Calculations on ordered MoS0.5Se1.5 [P3m1] with rev-vdW-DF2 yield a modulus of rigidity (Hill average) of 36.76 GPa, a VRH-averaged elastic modulus E of 89.15 GPa, a stiffness matrix element C11 of 187.6 GPa, a stiffness matrix element C12 of 44.73 GPa and a stiffness matrix element C13 of 12.01 GPa.
Calculations on Pb4SnSe4Te [R3m] with PET-OMAD-S (machine-learned potential) yield a modulus of rigidity (Hill average) of 22.99 GPa, a VRH-averaged elastic modulus E of 59.29 GPa, a Hill-averaged Poisson ratio of 0.290, a speed of sound (longitudinal, polycrystalline) of 3.120 km/s, a S-wave velocity of the polycrystalline material of 1.698 km/s and a Debye temperature from elastic wave velocities of 183.6 K. As measured, Pb0.8Sn0.2Se0.8Te0.2 (alloy, Fm-3m) has a Debye temperature of 189.3 K (from elastic constants, from measured sound speeds).
With PET-OMat-S (machine-learned potential), we obtain for Nb3Fe8Zn [P3m1] (remark: not the ground state) a modulus of rigidity (Hill average) of 80.64 GPa, a VRH-averaged elastic modulus E of 202.9 GPa, a stiffness matrix element C11 of 246.6 GPa, a stiffness matrix element C12 of 73.05 GPa, a stiffness matrix element C13 of 83.76 GPa and a stiffness matrix element C33 of 286.9 GPa.
With MACE-MPA-0+D3(BJ) (machine-learned potential), we obtain for Hg2Cd4S3Se3 [P3m1] a modulus of rigidity (Hill average) of 12.03 GPa, a VRH-averaged elastic modulus E of 33.39 GPa, a stiffness matrix element C11 of 66.30 GPa, a stiffness matrix element C12 of 44.51 GPa, a stiffness matrix element C13 of 35.66 GPa and a stiffness matrix element C33 of 81.85 GPa.
Calculations on LiNbRuSi [F-43m] with PBEsol yield a modulus of rigidity (Hill average) of 95.64 GPa, a VRH-averaged elastic modulus E of 246.3 GPa, a stiffness matrix element C11 of 272.9 GPa, a stiffness matrix element C12 of 153.9 GPa and a stiffness matrix element C44 of 131.4 GPa.
With MACE-MPA-0 (machine-learned potential), we obtain for LaMnTiSi2 [I-4m2] a modulus of rigidity (Hill average) of 55.37 GPa, a VRH-averaged elastic modulus E of 138.9 GPa, a stiffness matrix element C11 of 137.0 GPa, a stiffness matrix element C12 of 69.18 GPa, a stiffness matrix element C13 of 68.03 GPa and a stiffness matrix element C33 of 168.8 GPa.
Calculations on CdMg3S3Se [Pmm2] with PET-OMAD-S (machine-learned potential) yield a modulus of rigidity (Hill average) of 15.46 GPa, a VRH-averaged elastic modulus E of 42.33 GPa, a Hill-averaged Poisson ratio of 0.369, a speed of sound (longitudinal, polycrystalline) of 4.878 km/s, a S-wave velocity of the polycrystalline material of 2.224 km/s and a Debye temperature from elastic wave velocities of 259.0 K.
With PET-MAD-S 1.6 (machine-learned potential), we obtain for SnGeSeTe [Pmmm] a modulus of rigidity (Hill average) of 28.30 GPa, a VRH-averaged elastic modulus E of 70.71 GPa, a Hill-averaged Poisson ratio of 0.249, a speed of sound (longitudinal, polycrystalline) of 3.751 km/s, a S-wave velocity of the polycrystalline material of 2.167 km/s and a Debye temperature from elastic wave velocities of 237.5 K.
With PET-OMat-S (machine-learned potential), we obtain for V2PdAg [P4/mmm] a modulus of rigidity (Hill average) of 61.01 GPa, a VRH-averaged elastic modulus E of 161.9 GPa, a stiffness matrix element C11 of 196.7 GPa, a stiffness matrix element C12 of 162.6 GPa, a stiffness matrix element C13 of 111.8 GPa and a stiffness matrix element C33 of 239.7 GPa.
With MACE-MPA-0 (machine-learned potential), we obtain for NiPt4Ag3 [P3m1] a modulus of rigidity (Hill average) of 41.07 GPa, a VRH-averaged elastic modulus E of 113.0 GPa, a stiffness matrix element C11 of 230.6 GPa, a stiffness matrix element C12 of 139.7 GPa, a stiffness matrix element C13 of 99.00 GPa and a stiffness matrix element C33 of 237.4 GPa.
With PET-OMat-S (machine-learned potential), we obtain for Ti2W2N3 [I4/mmm] a modulus of rigidity (Hill average) of 170.9 GPa, a VRH-averaged elastic modulus E of 431.8 GPa, a stiffness matrix element C11 of 607.4 GPa, a stiffness matrix element C12 of 125.7 GPa, a stiffness matrix element C13 of 154.4 GPa and a stiffness matrix element C33 of 657.0 GPa.
With PET-OMat-S (machine-learned potential), we obtain for Ag2AuIn [P4/mmm] (lattice parameters set to Ni2AuIn values) a modulus of rigidity (Hill average) of 54.81 GPa, a VRH-averaged elastic modulus E of 155.3 GPa, a stiffness matrix element C11 of 384.2 GPa, a stiffness matrix element C12 of 239.1 GPa, a stiffness matrix element C13 of 310.1 GPa and a stiffness matrix element C33 of 328.1 GPa.
With SevenNet-0 (machine-learned potential), we obtain for TiMnO4 [P21/c] a modulus of rigidity (Hill average) of 75.28 GPa, a VRH-averaged elastic modulus E of 196.3 GPa, a Hill-averaged Poisson ratio of 0.303, a speed of sound (longitudinal, polycrystalline) of 7.693 km/s, a S-wave velocity of the polycrystalline material of 4.086 km/s and a Debye temperature from elastic wave velocities of 626.1 K.
Calculations on KYS2 [P63/mmc] with CHGNet 0.3.0 (machine-learned potential) yield a modulus of rigidity (Hill average) of 13.65 GPa, a VRH-averaged elastic modulus E of 36.23 GPa, a stiffness matrix element C11 of 54.73 GPa, a stiffness matrix element C12 of 27.14 GPa, a stiffness matrix element C13 of 25.29 GPa and a stiffness matrix element C33 of 49.77 GPa.
Calculations on Hf2C [P-3m1] (lattice parameters set to Ta2C values) with PET-MAD-S 1.6 (machine-learned potential) yield a modulus of rigidity (Hill average) of 88.77 GPa, a VRH-averaged elastic modulus E of 234.7 GPa, a stiffness matrix element C11 of 430.0 GPa, a stiffness matrix element C12 of 108.1 GPa, a stiffness matrix element C13 of 116.0 GPa and a stiffness matrix element C33 of 435.1 GPa.
With rev-vdW-DF2, we obtain for ordered GeTe0.5Se0.5 [P4/mmm] a modulus of rigidity (Hill average) of 42.73 GPa, a VRH-averaged elastic modulus E of 101.4 GPa, a stiffness matrix element C11 of 110.0 GPa, a stiffness matrix element C12 of 53.31 GPa, a stiffness matrix element C13 of -0.31 GPa and a stiffness matrix element C33 of 159.7 GPa.
Calculations on In3Al2As4Sb [R3m] with SevenNet-l3i5 (machine-learned potential) yield a modulus of rigidity (Hill average) of 21.43 GPa, a VRH-averaged elastic modulus E of 56.45 GPa, a stiffness matrix element C11 of 81.56 GPa, a stiffness matrix element C12 of 36.31 GPa, a stiffness matrix element C13 of 34.37 GPa and a stiffness matrix element C33 of 90.88 GPa.
With PET-OMat-S (machine-learned potential), we obtain for YAgAl [P-62m] a modulus of rigidity (Hill average) of 34.08 GPa, a VRH-averaged elastic modulus E of 88.90 GPa, an energy relative to the Imm2 phase of 23.81 meV/atom, a Hill-averaged Poisson ratio of 0.304, a speed of sound (longitudinal, polycrystalline) of 4.582 km/s and a S-wave velocity of the polycrystalline material of 2.431 km/s.
Calculations on Zr2WTi2C5 [R3m] with PET-OMat-S (machine-learned potential) yield a modulus of rigidity (Hill average) of 174.5 GPa, a VRH-averaged elastic modulus E of 424.8 GPa, a stiffness matrix element C11 of 481.1 GPa, a stiffness matrix element C12 of 132.3 GPa, a stiffness matrix element C13 of 143.2 GPa and a stiffness matrix element C33 of 453.9 GPa.
With PET-OMAD-S (machine-learned potential), we obtain for HgInGa4Se8 [P-42m] a modulus of rigidity (Hill average) of 19.86 GPa, a VRH-averaged elastic modulus E of 50.35 GPa, a stiffness matrix element C11 of 60.51 GPa, a stiffness matrix element C12 of 37.00 GPa, a stiffness matrix element C13 of 24.83 GPa and a stiffness matrix element C33 of 42.09 GPa.
With MACE-MPA-0 (machine-learned potential), we obtain for Ni8Mg [I4/mmm] a modulus of rigidity (Hill average) of 74.40 GPa, a VRH-averaged elastic modulus E of 193.3 GPa, a stiffness matrix element C11 of 279.7 GPa, a stiffness matrix element C12 of 66.34 GPa, a stiffness matrix element C13 of 130.9 GPa and a stiffness matrix element C33 of 227.3 GPa.
Calculations on TcPt3O6 [Cmmm] with MACE-MPA-0 (machine-learned potential) yield a modulus of rigidity (Hill average) of 39.30 GPa, a VRH-averaged elastic modulus E of 109.9 GPa, a Hill-averaged Poisson ratio of 0.398, a speed of sound (longitudinal, polycrystalline) of 4.596 km/s, a S-wave velocity of the polycrystalline material of 1.893 km/s and a Debye temperature from elastic wave velocities of 280.2 K.
With PET-MAD-S 1.6+D3(BJ) (machine-learned potential), we obtain for MgCd6Te7 [R3m] a modulus of rigidity (Hill average) of 10.91 GPa, a VRH-averaged elastic modulus E of 29.97 GPa, a stiffness matrix element C11 of 58.20 GPa, a stiffness matrix element C12 of 31.52 GPa, a stiffness matrix element C13 of 28.65 GPa and a stiffness matrix element C33 of 60.40 GPa.
With MACE-MPA-0 (machine-learned potential), we obtain for Ti9Mn3CN2 [P-3m1] a modulus of rigidity (Hill average) of 73.25 GPa, a VRH-averaged elastic modulus E of 188.3 GPa, a stiffness matrix element C11 of 243.2 GPa, a stiffness matrix element C12 of 97.41 GPa, a stiffness matrix element C13 of 98.98 GPa and a stiffness matrix element C33 of 236.8 GPa.
Calculations on Pb2Cd3SnSe6 [P3m1] with PET-OMAD-S (machine-learned potential) yield a modulus of rigidity (Hill average) of 23.42 GPa, a VRH-averaged elastic modulus E of 61.79 GPa, a stiffness matrix element C11 of 84.71 GPa, a stiffness matrix element C12 of 37.93 GPa, a stiffness matrix element C13 of 46.06 GPa and a stiffness matrix element C33 of 83.75 GPa.
Calculations on CaLaGaSi [Amm2] with PET-OMat-S (machine-learned potential) yield a modulus of rigidity (Hill average) of 30.38 GPa, a VRH-averaged elastic modulus E of 76.31 GPa, a Hill-averaged Poisson ratio of 0.256, a speed of sound (longitudinal, polycrystalline) of 4.592 km/s, a S-wave velocity of the polycrystalline material of 2.630 km/s and a Debye temperature from elastic wave velocities of 293.0 K.
Calculations on Sr2Pd3ZnGa4 [P-4m2] (lattice parameters set to Sr2Au3ZnGa4 values) with PET-OMat-S (machine-learned potential) yield a modulus of rigidity (Hill average) of 9.40 GPa, a VRH-averaged elastic modulus E of 26.57 GPa, a stiffness matrix element C11 of 78.26 GPa, a stiffness matrix element C12 of 29.28 GPa, a stiffness matrix element C13 of 44.65 GPa and a stiffness matrix element C33 of 68.27 GPa.
Calculations on MnCu2Pt2Pd4 [Imm2] with PET-OMat-S (machine-learned potential) yield a modulus of rigidity (Hill average) of 57.26 GPa, a VRH-averaged elastic modulus E of 151.2 GPa, a Hill-averaged Poisson ratio of 0.320, a speed of sound (longitudinal, polycrystalline) of 4.129 km/s, a S-wave velocity of the polycrystalline material of 2.125 km/s and a Debye temperature from elastic wave velocities of 290.4 K.
Calculations on Co3PdNi2 [Amm2] with EAM (force field) yield a modulus of rigidity (Hill average) of 57.15 GPa, a VRH-averaged elastic modulus E of 153.9 GPa, a Hill-averaged Poisson ratio of 0.347, a speed of sound (longitudinal, polycrystalline) of 5.093 km/s, a S-wave velocity of the polycrystalline material of 2.467 km/s and a Debye temperature from elastic wave velocities of 362.5 K.
Calculations on ZrTe5 [Cmcm] with r²SCAN+rVV10 yield a modulus of rigidity (Hill average) of 11.59 GPa, a VRH-averaged elastic modulus E of 30.01 GPa and a Hill-averaged Poisson ratio of 0.295. Measurements on it find a Young's modulus of 110 GPa (orthorhombic, single crystal, 298 K, approximate value, flexural, vibrating reed).
Calculations on CdHgZn2S4 [I-42m] with PET-MAD-S 1.6 (machine-learned potential) yield a modulus of rigidity (Hill average) of 21.74 GPa, a VRH-averaged elastic modulus E of 58.75 GPa, a stiffness matrix element C11 of 81.13 GPa, a stiffness matrix element C12 of 55.87 GPa, a stiffness matrix element C13 of 58.12 GPa and a stiffness matrix element C33 of 86.19 GPa.
With SevenNet-0 (machine-learned potential), we obtain for ordered Mg0.5Cd0.5S [P-4m2] (lattice parameters set to MgCdSe2 values) a modulus of rigidity (Hill average) of 19.57 GPa, a VRH-averaged elastic modulus E of 47.30 GPa, a stiffness matrix element C11 of 58.38 GPa, a stiffness matrix element C12 of 7.33 GPa, a stiffness matrix element C13 of 18.26 GPa and a stiffness matrix element C33 of 39.91 GPa.